Computed values

formula; space group; functional; remark; volume [Å³ per atom]; expt.
Ba2Sr4Te5S; #2; DFT-PBEsol; -; 36.4; -
CeSbTe; P4/nmm; DFT-r2SCAN; doubtful: the cell isn't fully relaxed; 30.4; CeSbTe (Pnma): volume = 30.15 Å³/atom (diffraction)